1. B3 BeS: DFT (PBEsol) average volume per atom 14 Å^3/atom
2. TiSi2C3 (space group P3m1), +1.5% biaxial strain in the (0001) plane: DFT-LDA average volume per atom 11 Å^3/atom
3. fluorite-type NiSi2: DFT (r2SCAN) average volume per atom 13 Å^3/atom [measured: volume = 13.17 Å³/atom (diffraction)]
4. Be (space group P63/mmc, no. 194): DFT (r2SCAN) average volume per atom 8 Å^3/atom [measured: volume = 8.11 Å³/atom (diffraction)]